Simulation summary

Task: estimate the DFT (PBE) result for PbSiO3 in Pm-3m (+0.8% biaxial strain in the (111) plane) (remark: without LO-TO splitting).
Answer: maximum zone-center phonon frequency (no LO-TO splitting) 514 cm⁻¹

Task: estimate the r2SCAN meta-GGA result for Ba2LaSbO6 in R-3 (remark: without LO-TO splitting).
Answer: maximum zone-center phonon frequency (no LO-TO splitting) 721 cm⁻¹

Task: estimate the MACE-MPA-0 (machine-learned potential) result for Pb$_{5}$S$_{2}$Se$_{3}$ in C2/m (remark: without LO-TO splitting).
Answer: maximum zone-center phonon frequency (no LO-TO splitting) 190 cm⁻¹

Task: estimate the DFT (PBEsol) result for Ba$_{2}$LaNbO$_{6}$ in C2/m (remark: without LO-TO splitting).
Answer: maximum zone-center phonon frequency (no LO-TO splitting) 754 cm⁻¹

Q: What does DFT (PBE) give for sodium carbonate (Na$_{2}$CO$_{3}$) in C2/m (-2.4% isotropic strain within the (001) plane) (remark: without LO-TO splitting)?
A: The maximum zone-center phonon frequency (no LO-TO splitting) is 1423 cm⁻¹.
Experimentally, Na2CO3 (C2/m) has a highest zone-centre phonon of 1425 cm⁻¹ (film, 80 K, infrared absorption).

Task: estimate the DFT (PBEsol) result for AsBrCdSr in Pmm2 (remark: without LO-TO splitting).
Answer: maximum zone-center phonon frequency (no LO-TO splitting) 217 cm⁻¹

Task: estimate the rev-vdW-DF2 result for In$_{2}$SeTe in R3m (remark: without LO-TO splitting).
Answer: maximum zone-center phonon frequency (no LO-TO splitting) 204 cm⁻¹

Task: estimate the r2SCAN+rVV10 result for Janus SSeSn in P3m1 (remark: without LO-TO splitting).
Answer: maximum zone-center phonon frequency (no LO-TO splitting) 318 cm⁻¹

Task: estimate the SevenNet-0 (machine-learned potential) result for hexagonal titanium diboride (-3% isotropic strain within the (11$\bar{2}$0) plane) (remark: without LO-TO splitting).
Answer: maximum zone-center phonon frequency (no LO-TO splitting) 954 cm⁻¹

Q: What does PET-OMAD-S+D3(BJ) (machine-learned potential) give for AlGaN$_{3}$Y in P3m1 (remark: without LO-TO splitting)?
A: The maximum zone-center phonon frequency (no LO-TO splitting) is 798 cm⁻¹.

Task: estimate the r2SCAN+D3(BJ)-ATM result for MgO$_{2}$Zn in R3m (+2.4% isotropic strain within the (0001) plane) (remark: without LO-TO splitting).
Answer: maximum zone-center phonon frequency (no LO-TO splitting) 545 cm⁻¹

Q: What does PET-MAD-S 1.6 (machine-learned potential) give for Na2NI in P-6m2 (remark: without LO-TO splitting)?
A: The maximum zone-center phonon frequency (no LO-TO splitting) is 1458 cm⁻¹.

Q: What does PBE+D3(BJ) give for MoSTe in R3m (+3.6% isotropic strain within the (0001) plane) (remark: without LO-TO splitting)?
A: The maximum zone-center phonon frequency (no LO-TO splitting) is 395 cm⁻¹.

Task: estimate the GFN1-xTB (tight binding) result for Ga$_{2}$InN$_{3}$ in I$\bar{4}$m2 (-2% isotropic strain within the (001) plane) (remark: without LO-TO splitting).
Answer: maximum zone-center phonon frequency (no LO-TO splitting) 484 cm⁻¹

Task: estimate the DFT (PBEsol) result for a nanosheet of molybdenum disulfide (MoS$_{2}$) (both in-plane lattice constants changed by -1.6%) (remark: without LO-TO splitting).
Answer: maximum zone-center phonon frequency (no LO-TO splitting) 479 cm⁻¹

Task: estimate the SevenNet-0 (machine-learned potential) result for copper aluminum oxide (CuAlO$_{2}$) in P3m1 (remark: without LO-TO splitting).
Answer: maximum zone-center phonon frequency (no LO-TO splitting) 818 cm⁻¹
When CuAlO2 (delafossite 3R, R-3m) is measured, the highest zone-centre phonon is 773 cm⁻¹ (powder, 300 K, Raman spectroscopy).

Task: estimate the DFT (PBEsol) result for KHgSb in P63mc (remark: without LO-TO splitting).
Answer: maximum zone-center phonon frequency (no LO-TO splitting) 128 cm⁻¹

Task: estimate the DFT (PBEsol) result for TiSi in Cmmm (remark: without LO-TO splitting).
Answer: maximum zone-center phonon frequency (no LO-TO splitting) 365 cm⁻¹

Task: estimate the DFT (PBE) result for Cd$_{2}$HfO$_{4}$ in Pbam (remark: without LO-TO splitting).
Answer: maximum zone-center phonon frequency (no LO-TO splitting) 632 cm⁻¹

Q: What does DFT (PBE) give for InGaNSb in Pmm2 (remark: without LO-TO splitting)?
A: The maximum zone-center phonon frequency (no LO-TO splitting) is 520 cm⁻¹.

Q: What does EAM (force field) give for Co$_{5}$CuNi$_{2}$ in P3m1 (remark: without LO-TO splitting)?
A: The maximum zone-center phonon frequency (no LO-TO splitting) is 314 cm⁻¹.

Task: estimate the DFT (PBE) result for Hg$_{2}$SSe in P3m1 (+2.4% isotropic strain within the (0001) plane) (remark: without LO-TO splitting).
Answer: maximum zone-center phonon frequency (no LO-TO splitting) 217 cm⁻¹

Q: What does RPBE give for rutile tin dioxide in P4$_{2}$/mnm (+3% isotropic strain within the (001) plane) (remark: without LO-TO splitting)?
A: The maximum zone-center phonon frequency (no LO-TO splitting) is 653 cm⁻¹.
As measured, unstrained SnO2 (rutile, P42/mnm) has a highest zone-centre phonon of 777 cm⁻¹ (single crystal, B2g mode).

Q: What does EAM (force field) give for MgPb in Pmma (remark: doubtful: it relaxed to a cell whose proportions differ from the given one's by over 8%; without LO-TO splitting)?
A: The maximum zone-center phonon frequency (no LO-TO splitting) is 188 cm⁻¹.